First-principles data

tetragonal lead(II) titanate, biaxial ε∥ = +1%, (001) plane | r²SCAN | calculated lowest direct bandgap: 3.314 eV
Na4MgTe2Cl2 (space group I4/mmm, #139), under uniaxial strain of -2.25% in the [110] direction | PBE | calculated lowest direct bandgap: 1.182 eV
KScO2 (space group R-3m, #166) | LAK | calculated lowest direct bandgap: 4.740 eV
WMoSe4, isolated sheet, +0.75% in-plane uniaxial strain perpendicular to the shortest lattice vector | HSEsol | calculated lowest direct bandgap: 1.955 eV
TeSO6 (space group R-3, #148), at a pressure of 1.5 GPa | GW (G₀W₀@PBEsol) | calculated lowest direct bandgap: 2.931 eV
AlGaS3 (space group R32, #155) | LDA | calculated lowest direct bandgap: 1.567 eV
double perovskite caesium silver indium bromide (space group Fm-3m, #225) | PBE | calculated lowest direct bandgap: 0.213 eV; vs measured: optical gap = 2.36 eV (powder, diffuse reflectance)
AgSbO2 (space group P4mm, #99) | PBE0@PBE (remark: doubtful: the step to a band edge, which was taken from another method's bands, may not hold here) | calculated lowest direct bandgap: 2.970 eV
indium gallium zinc oxide (space group R3m, #160) | HSE06 | calculated lowest direct bandgap: 2.788 eV; vs measured: InGaZnO4 (R-3m): band gap = 3.27 eV (powder, optical gap)
GaAl2PAs2 (space group P3m1, #156), +1.5% strain along the [0001] axis, no transverse cell relaxation | HSE06@PBE | calculated lowest direct bandgap: 1.918 eV
GaAl2Sb3 (space group P3m1, #156) | GW (G₀W₀@PBE) | calculated lowest direct bandgap: 1.031 eV
K2AuAs (space group Cmcm, #63) | PBEsol | calculated lowest direct bandgap: 0.932 eV
monoclinic ZrO2 (space group P21/c) | GW (G₀W₀@PBEsol) | calculated lowest direct bandgap: 5.268 eV; vs measured: smallest direct gap = 5.3 eV (monoclinic, electron energy loss spectroscopy)
HfZrSe4 (space group C2/m, #12), (100)-plane biaxial strain: +1.5%, cell clamped out of plane | HSE06@PBE (remark: doubtful: the step to a band edge, which was taken from another method's bands, may not hold here) | calculated lowest direct bandgap: 1.075 eV
alpha-germanium(II) selenide (space group Pnma, #62) | PW91 | calculated lowest direct bandgap: 0.904 eV; vs measured: smallest direct gap = 1.21 eV (orthorhombic layered, 300 K, photoreflectance)
CsRbSn2Cl6 (space group P4/mmm, #123), in the CsRbSn2Br6 lattice | PBE | calculated lowest direct bandgap: 1.607 eV
BST 50/50 (space group P4/mmm, #123), under uniaxial strain of -2.4% in the [100] direction | PBE | calculated lowest direct bandgap: 1.843 eV; vs measured: BaSrTi2O6 (alloy, Pm-3m): smallest direct gap = 3.96 eV (film, optical transmittance)
InAl3As4 (space group Amm2, #38) | r²SCAN+rVV10 | calculated lowest direct bandgap: 1.477 eV
h-BN (space group P63/mmc) | HSE06@PBE | calculated lowest direct bandgap: 4.850 eV; vs measured: BN (hexagonal (h-BN), P63/mmc): smallest direct gap = 6.4 eV (film, 300 K, photocurrent spectroscopy)
CsAu2I3 (space group Cmcm) | PBE | calculated lowest direct bandgap: 1.474 eV
LaYAl2O6 (space group Fm-3m) | rSCAN | calculated lowest direct bandgap: 3.643 eV
Ge5SiN8 (space group I-4, #82), biaxial ε∥ = -1.5%, (001) plane | LDA | calculated lowest direct bandgap: 2.151 eV
TiSeTe, isolated sheet, in the HfSeTe lattice | r²SCAN+D3(BJ)-ATM (remark: doubtful: the gap is so narrow that the bands may be crossed or inverted) | calculated lowest direct bandgap: 0.213 eV
GeSi3 (space group R3m, #160), at a pressure of 4 GPa | GFN1-xTB (tight binding) | calculated lowest direct bandgap: 0.922 eV
ZrSnSe4 (space group I-4, #82), biaxial ε∥ = +4.5%, (110) plane | r²SCAN | calculated lowest direct bandgap: 1.023 eV
chalcopyrite copper indium selenide (space group I-42d, #122) | r²SCAN (remark: doubtful: the gap is so narrow that the bands may be crossed or inverted) | calculated lowest direct bandgap: 0.041 eV; vs measured: band gap = 1.04 eV (chalcopyrite)
lanarkite-type lead oxymolybdate | HSE06@PBE | calculated lowest direct bandgap: 4.273 eV
CaF2 (space group Fm-3m) | PBE0@PBE | calculated lowest direct bandgap: 10.51 eV; vs measured: smallest direct gap = 12.1 eV (far-UV reflectance)
Zr3Se2S4 (space group P-1, #2) | WC | calculated lowest direct bandgap: 1.104 eV
In3GaSe3S (space group P3m1) | HSE06 | calculated lowest direct bandgap: 1.239 eV
3C-carborundum (space group F-43m, #216), biaxial ε∥ = +2%, (111) plane | HSE06@PBE | calculated lowest direct bandgap: 5.553 eV; vs measured: unstrained SiC (3C, F-43m): smallest direct gap = 6.0 eV (298 K)
GeSnSi4N8 (space group P1, #1) | PBEsol | calculated lowest direct bandgap: 2.925 eV